Simulation summary

crystal  symmetry  case  functional  remark  result  lab value
orthorhombic Rb3Br2Cl  Cmcm  -  PBEsol  -  CBM effective mass 0.38 m_e  -
monoclinic strontium titanate  P21/m  uniaxially strained by -1.5% along [001]  PBEsol  -  elastic strain energy 0.696 meV atom⁻¹; uniaxial stress (tension positive) -0.894 GPa  -
tetragonal La2Pd2O5  P42/m  +1.5% shear deformation between [001] and [110]  PBEsol  -  elastic strain energy 0.496 meV atom⁻¹; σ_shear 0.772 GPa  -
monoclinic Ac2NSeI  C2/m  -  PET-MAD-S 1.6 (machine-learned potential)  -  B_0 39 GPa  -
monoclinic Mg2ZnI6  C2/m  -  rVV10  doubtful  harmonic mean of the directional hole effective masses 1.055 m_e  -
trigonal SrCaPCl  P3m1  -  LDA  -  lowest q = 0 optical phonon frequency ν_opt (minus sign if imaginary) 110.4 cm^-1  -
tetragonal AuCuIn4  I422  -  PBEsol  -  N(E) within ~0.2 eV of E_F 0.372 states/eV per atom; intraband plasma frequency ω_p (isotropic average) 7.979 eV; intraband plasma energy for polarisation parallel to the basal plane 7.784 eV; ω_p ∥ c 8.354 eV; direction-averaged ρλ 9.246 10⁻¹⁶ Ω m²; product of resistivity and electron mean free path in the ab plane 9.925 10⁻¹⁶ Ω m²  -
orthorhombic CrFePt2Pd2Cu2  C222  -  optPBE-vdW  not the ground state  net spin moment 0.84 μB per atom  -
tetragonal HfZrZnIn  I4/mmm  external pressure of 15 GPa  PBEsol  without LO-TO splitting  highest optical phonon frequency at Γ 244 cm^-1  -
monoclinic Cu2In2STe3  C2  -  PBEsol0+SOC  -  calculated energy band gap 1.46 eV  -
orthorhombic Ra3CaO4  Cmmm  -  PBEsol  -  VRH shear modulus G 32.62 GPa; isotropic Young's modulus in the Voigt–Reuss–Hill (VRH) scheme 85.11 GPa; Poisson's ratio ν_H in the Hill approximation 0.304; longitudinal sound velocity v_l (polycrystalline) 3.828 km/s; transverse wave speed c_T in a polycrystalline solid 2.030 km/s  -
rhombohedral strontium monosilicide  R-3m  using the SrAl cell parameters  r²SCAN  -  bulk resistivity × MFP, c direction 117.2 10⁻¹⁶ Ω m²  -
orthorhombic In4NAs3  Pmm2  -  r²SCAN  -  volumetric mass density 5.881 g/cc; average nearest-neighbor distance 2.411 angstrom; lattice constant a 4.114 angstrom; lattice constant b 8.328 angstrom; unit cell dimension c 5.754 angstrom; As–neighbour distance averaged over the 4 closest atoms 2.623 angstrom  -
tetragonal MgHgSi2P4  I-4  -  MN15-L  -  CBM effective mass 0.48 m_e  -
trigonal In4Al2PSb5  P3m1  using the In4Al2PAs5 cell parameters  Hartree-Fock  -  calculated direct band gap 5.314 eV  -
BaSr  Pm-3m  -  r²SCAN  -  average volume per atom 60.6 Å³/atom  -
rhombohedral La2SeF2Cl2  R-3m  uniaxially strained by -1.2% along [1-100]  r²SCAN+D3(BJ)  -  lowest q = 0 optical phonon frequency ν_opt (minus sign if imaginary) 55.18 cm^-1  -
cubic LaCd2  Fd-3m  -  HSE06  without LO-TO splitting  highest optical phonon frequency at Γ 157 cm^-1  -
scheelite-type CaMoO4  I41/a  +2% uniaxial strain along [001], other dimensions held  DD-r²SCANH  -  calculated energy band gap 6.15 eV  unstrained CaMoO4 (tetragonal scheelite, I41/a): band gap = 3.79 eV (powder, UV-vis diffuse reflectance)
orthorhombic Mg2La3In  Cmmm  -  optB88-vdW  -  average volume per atom 30.7 Å³/atom  -
monoclinic Sr2CdPbS4  P2/m  -  HSE06  -  calculated direct band gap 2.957 eV  -
NaGaO2  R3m  -  B3PW91  -  calculated energy band gap 5.15 eV  -
Zn6S5Te  Cm  +1% uniaxial strain along [010]  HSE06  -  lowest q = 0 optical phonon frequency ν_opt (minus sign if imaginary) 50.33 cm^-1  -
tetragonal magnesium boron nitride  P4/mmm  (001) plane strained biaxially by +3%  PET-OMat-S (machine-learned potential)  -  lowest q = 0 optical phonon frequency ν_opt (minus sign if imaginary) 151.1 cm^-1  -
tetragonal Mg2CdZnS4  I-42m  -  PET-OMAD-S+D3(BJ) (machine-learned potential)  -  B_0 66 GPa  -
monoclinic Na2LiFe3O6  C2/m  -  HSE06  -  volumetric mass density 4.309 g/cc; average nearest-neighbor distance 2.093 angstrom; lattice constant a 5.197 angstrom; lattice constant b 9.004 angstrom; unit cell dimension c 5.487 angstrom; conventional unit cell angle β 108.2 degrees  -
Y2Ru3Cu  R-3m  -  PBEsol+DMFT  -  highest long-lived on-site d-electron moment in the paramagnetic (PM) phase 0.240 μB; instantaneous d-shell moment (maximum over sites) 1.544 μB; mass enhancement m*/m 1.264  -
trigonal CsSrGaCl6  P312  -  PBEsol+D3(BJ)  -  ΔE_f -1.91 eV per atom  -
bixbyite alumina  -  -  r²SCAN  without LO-TO splitting  highest optical phonon frequency at Γ 824 cm^-1  Al2O3 (corundum, R-3c): highest zone-centre phonon = 751 cm⁻¹ (ceramic, Raman backscattering)
tetragonal Au2AgCoIn2  P-4m2  -  HSE06  not the ground state  C44 22.62 GPa; highest spin magnetic moment among all atomic sites 2.106 μB  -
cubic ordered WGe0.5Si0.5  Fm-3m  -  r²SCAN  -  N(E) within ~0.2 eV of E_F 1.040 states/eV per atom; mean magnitude of the group velocity on the Fermi surface 4.374 10⁵ m/s  -
tetragonal BaZn  P4/mmm  using the BaMg cell parameters  BLYP  -  product of resistivity and electron mean free path in the ab plane 20.02 10⁻¹⁶ Ω m²; bulk resistivity × MFP, c direction 20.33 10⁻¹⁶ Ω m²  -